Crystal; Symmetry; Case; Method; Volume [Å³/atom]; measured
fcc iridium; Fm-3m, no. 225; +3% (110) biaxial strain; PET-OMAD-S (machine-learned potential); 15; unstrained Ir (Fm-3m): volume 14.15 Å³/atom (diffraction)
Y6WS12; R-3; -; PET-OMAD-S (machine-learned potential); 22; -
Ta2W9Mo; P-3m1; +1.6% biaxial strain in the (11-20) plane; DFT (PBEsol); 16; -
Ag2CuAlSe4; I-4, no. 82; +1.2% [001] uniaxial strain; DFT (PBEsol); 23; -
Nb5Cu2; I4/mmm, no. 139; -; MACE-MPA-0 (machine-learned potential); 17; -
ordered In0.5Ga0.5Bi; C2/m, no. 12; +0.8% (001) biaxial strain; DFT (PBEsol); 27; -
Zr3MnAl3Si2; P-62m, no. 189; -; r2SCAN+rVV10; 17; -
La2V2C3; C2/m, no. 12; -; r2SCAN meta-GGA; 16; -
GeSe2; I-42d; at 6 GPa; PBEsol+D3(BJ)-ATM; 21; -
BaRuSbO6; P312; -; r2SCAN meta-GGA; 15; -
MoW6; C2/m, no. 12; at 6 gigapascals; GFN1-xTB (tight binding); 17; -
C3IN; P21/m, no. 11; at 3 gigapascals; HSE06+D3; 18; -
AgCuIn2S4; I-42m, no. 121; -; PET-MAD-S 1.6 (machine-learned potential); 23; -
33R-carborundum; R3m, no. 160; -1.2% (10-10) biaxial strain; DFT (PBEsol); 10; unstrained SiC (P3m1): volume 10.34 Å³/atom (diffraction)
CdZn2SeTe2; P3m1, no. 156; +1.5% [11-20] uniaxial strain; MACE-MPA-0 (machine-learned potential); 30; -
elemental phosphorus (P); R-3m, no. 166; -; MACE-MPA-0+D3(BJ) (machine-learned potential); 25; P (Cmce): volume 19.03 Å³/atom (293 K, diffraction)